Calculated properties

Crystal & Space group & System & Method & Remark & Result & lab value \\
\hline
LiGa$_2$Al(221) surface & P4/mmm, tetragonal & - & DFT-r2SCAN & - & work function 4.01 eV & - \\
hafnium molybdate & P$\bar{3}$m1, trigonal & - & DFT-r2SCAN & - & electronic permittivity by r2SCAN 3.53 & - \\
Sc$_2$AsTe & P6$_3$/mmc, hexagonal & spin-orbit: if heavy & the Boltzmann equation for a metal (on r2SCAN's electron-phonon coupling, with PBEsol's spin-orbit correction) & - & phonon-limited resistivity at 300 K in r2SCAN, with any correction for spin-orbit coupling 26.21 μΩ cm; phonon-limited resistivity at 300 K along the best direction 18.41 μΩ cm; ratio of the highest to the lowest resistivity by direction 9.39; mean free path of electrons at 300 K in r2SCAN, with any correction for spin-orbit coupling 7.6 nm; Drude lifetime of the electrons at 300 K in r2SCAN, with any correction for spin-orbit coupling 17.4 fs; resistivity at 300 K of a square wire 8 nm wide in r2SCAN, with any correction for spin-orbit coupling 29.7 μΩ cm & - \\
Y$_4$Mg$_3$Ag$_{10}$ & Cmce, orthorhombic & - & DFT-r2SCAN & - & formation energy -0.30 eV per atom & - \\
BaSrRuH$_6$ & F$\bar{4}$3m, cubic & - & DFT-r2SCAN & - & volume 13.3 Å³ per atom & - \\
Bi$_2$OS$_2$ & P4/nmm, tetragonal & - & HSE06+D3 & - & computed least direct gap 1.21 eV; density 7.94 g/cm³; energy above competing phases 2 meV/atom & optical gap 0.99 eV (from a Tauc plot that assumes a direct transition, at an unstated temperature, by diffuse reflectance, on a powder) \\
CuZn$_2$As$_2$O$_6$ & Pbam, orthorhombic & - & r2SCAN+U & - & bulk modulus 57 GPa & - \\
stannous sulfide & P4$_1$2$_1$2, tetragonal & - & r2SCAN+rVV10 & - & volume 25.2 Å³ per atom & SnS (Pnma): volume 24.19 Å³/atom (diffraction) \\
K$_2$GaVO$_4$ & Pbca, orthorhombic & - & r2SCAN+U & - & volume 15.6 Å³ per atom & - \\
KNbTe$_2$ & P6$_3$/mmc, hexagonal & - & DFT-r2SCAN & - & volume 28.4 Å³ per atom & - \\
YRu2 & Fd-3m & - & DFT-r2SCAN & - & bulk modulus 176 GPa & - \\
Pt$_2$B & P4$_2$/mnm, tetragonal & - & DFT-HSE06 & - & net magnetic moment 0.00 μB per atom & - \\
Mg$_6$Au$_3$Sn(110) surface & P4/mmm, tetragonal & - & DFT-PBEsol & - & surface energy 0.80 J/m² & - \\
Ca$_2$LaY$_5$Te$_8$ & C2/m, monoclinic & - & r2SCAN+rVV10, from the optical spectrum & - & plasma energy of the free electrons 4.21 eV & - \\
Nb$_2$SiTe$_4$ & P2$_1$/c, monoclinic & temperature: 300 & r2SCAN+rVV10 & - & lattice thermal conductivity along c at 300 K by the Boltzmann equation in r2SCAN 3.02 W/(m K) & - \\
Hf$_2$B$_2$N & R$\bar{3}$m, rhombohedral & - & phonons alone in r2SCAN, at 300 K & - & mean free path of electrons at 300 K in r2SCAN 11.9 nm & - \\
TaZn$_2$Ga(001) surface & P4/mmm, tetragonal & - & DFT-r2SCAN & - & surface energy 1.80 J/m² & - \\
Ti3GeO8 & P-4m2 & - & DFT-HSE06 & - & net magnetic moment 0.00 μB per atom & - \\
Li$_4$NiGa$_2$ & R$\bar{3}$m, rhombohedral & - & DFT-r2SCAN & - & net magnetic moment 0.00 μB per atom & - \\
La$_2$NiTe$_6$ & Amm2, orthorhombic & - & DFT-r2SCAN & - & shear modulus 25 GPa; Young's modulus 65 GPa & - \\
Rb$_4$Re$_2$O$_9$ & C2/c, monoclinic & - & r2SCAN0 & - & computed band gap 5.03 eV & - \\
ordered CdAs$_{0.5}$P$_{0.5}$ & P2$_1$/c, monoclinic & temperature: 300 & Boltzmann equation in r2SCAN+rVV10 & - & mean lattice thermal conductivity at 300 K by the Boltzmann equation in r2SCAN 1.31 W/(m K); lattice thermal conductivity in its worst direction at 300 K by the Boltzmann equation in r2SCAN 1.09 W/(m K); ratio of the best direction's lattice thermal conductivity to the worst's at 300 K by the Boltzmann equation in r2SCAN 1.43; mean width of the phonons, as a share of their frequency, at 300 K by the Boltzmann equation in r2SCAN 2.56 %; share of the lattice thermal conductivity that is tunnelling between modes at 300 K by the Boltzmann equation in r2SCAN 9.78 % & - \\
CaLaSiI3 & P-3m1 & (0001) surface & DFT-r2SCAN & - & work function 4.43 eV & - \\
Be2Si2As3P & C2 & - & G0W0 with spin-orbit coupling & - & computed band gap 1.82 eV & - \\
La$_2$HPO$_2$ & Cm, monoclinic & - & r2SCAN+D4 & - & formation energy -2.54 eV per atom & - \\
magnesium orthostannate & Cmmm, orthorhombic & - & ensemble Monte Carlo (on r2SCAN's valleys corrected by HSE06) & - & fall of the electrons' velocity between the field of its maximum and twice that field 29 %; maximum drift velocity of electrons 2.33 10⁷ cm/s; field at which electrons reach 90% of their maximum velocity 490 kV/cm; electron mobility along the field by Monte Carlo 200 cm²/(V s); field at the electrons' peak velocity 680 kV/cm; mean energy of electrons at 100 kV/cm 0.052 eV & - \\
sodium iron(II) phosphate & Pna2$_1$, orthorhombic & - & r2SCAN+U & - & bulk modulus 52 GPa & - \\
CuSbTeSe & Pnma & temperature: 300 & r2SCAN+rVV10 & - & lattice thermal conductivity in its best direction at 300 K by the Boltzmann equation in r2SCAN 1.75 W/(m K); mean lattice thermal conductivity with one isotope of each element at 300 K by the Boltzmann equation in r2SCAN 1.02 W/(m K); share of the heat-carrying phonons' scattering that is by four-phonon collisions at 300 K by the Boltzmann equation in r2SCAN 18.3 %; free path beyond which half of the heat is carried at 300 K by the Boltzmann equation in r2SCAN 11.1 nm; lattice thermal conductivity along a at 300 K by the Boltzmann equation in r2SCAN 0.80 W/(m K); lattice thermal conductivity along b at 300 K by the Boltzmann equation in r2SCAN 1.75 W/(m K) & - \\
thallium antimony ditelluride & P2$_1$/c, monoclinic & temperature: 300 & r2SCAN+rVV10 & - & lattice thermal conductivity along c at 300 K by the Boltzmann equation in r2SCAN 0.42 W/(m K) & TlSbTe2 (α-NaFeO2 type, R-3m): thermal conductivity 0.6 W/(m K) (lattice part) \\
NaSrTaWO$_6$(100) surface & P4mm, tetragonal & - & DFT-r2SCAN & - & surface energy 1.27 J/m² & - \\
Ta$_{10}$Sb$_5$As$_2$I & Pm, monoclinic & - & r2SCAN+rVV10 & - & net magnetic moment 0.00 μB per atom & - \\
CsDyCdTe$_3$(010) surface & Cmcm, orthorhombic & alternate slab termination & r2SCAN+rVV10 & may be polar & surface energy 0.63 J/m² & - \\